First-principles data

Q: What does GGA-PBEsol give for tetragonal Ni3Rh [I4/mmm, #139] (on the lattice of CoNi3)?
A: The net magnetic moment is 0.55 μB per atom.

Q: What does LDA+SOC give for orthorhombic Mn5As [Cmmm, #65]?
A: The net magnetic moment is 0.48 μB per atom.

Task: estimate the r²SCAN result for tetragonal Cu3Rh2 [I4/mmm, #139] (remark: doubtful).
Answer: net magnetic moment 0.34 μB per atom

Q: What does r²SCAN give for tetragonal Bi2TmO4Br [P4/mmm, #123] (+1.5% biaxial strain in the (001) plane, other dimensions held)?
A: The net magnetic moment is 0.25 μB per atom.

Q: What does r²SCAN give for tetragonal EuB2 [I4/mmm, #139] (on the lattice of EuC2)?
A: The net magnetic moment is 2.25 μB per atom.

Task: estimate the GGA-PBEsol result for rhombohedral Mn3CrHf2 [R-3m, #166] (-0.75% uniaxial strain along [1-100]).
Answer: net magnetic moment 0.30 μB per atom

Q: What does AM05+SOC give for cubic Fe3V [Pm-3m, #221] (remark: doubtful)?
A: The net magnetic moment is 1.09 μB per atom.

Task: estimate the HSE06 result for hexagonal Sn4GaZnCo6 [P6/mmm, #191].
Answer: net magnetic moment 0.74 μB per atom

Task: estimate the HSE06 result for trigonal Ir2SrO6 [P-31m, #162].
Answer: net magnetic moment 0.44 μB per atom

Q: What does r²SCAN give for tetragonal RuTiSr2O6 [I4/m, #87] (at 20 GPa)?
A: The net magnetic moment is 0.20 μB per atom.

Q: What does WC give for cubic NiPd [Pm-3m, #221]?
A: The net magnetic moment is 0.48 μB per atom.

Task: estimate the r2SCAN+rVV10 result for cubic InMnCo2 [Fm-3m, #225].
Answer: net magnetic moment 1.44 μB per atom

Q: What does HSE06 give for cubic Fe4NbSc [F-43m, #216]?
A: The net magnetic moment is 1.34 μB per atom.
In experiments on Sc0.5Nb0.5Fe2 (alloy, P63/mmc), the saturation moment per atom is 0.1433 μB (4 K, magnetometry).

Task: estimate the r²SCAN result for rutile MoO2 (+3.6% shear strain between [110] and [001]).
Answer: net magnetic moment 0.67 μB per atom

Q: What does PBEsol+U give for anti-ThCr2Si2-type BiGd2O2 (+1% uniaxial strain along [001], other dimensions held)?
A: The net magnetic moment is 2.80 μB per atom.

Q: What does GGA-PBEsol give for cubic FeBaO3 (+2.4% biaxial strain in the (111) plane)?
A: The net magnetic moment is 0.70 μB per atom.
As measured, unstrained FeBaO3 (cubic perovskite, Pm-3m) has a saturation moment per atom of 0.7 μB (powder, in a saturating field, magnetisation).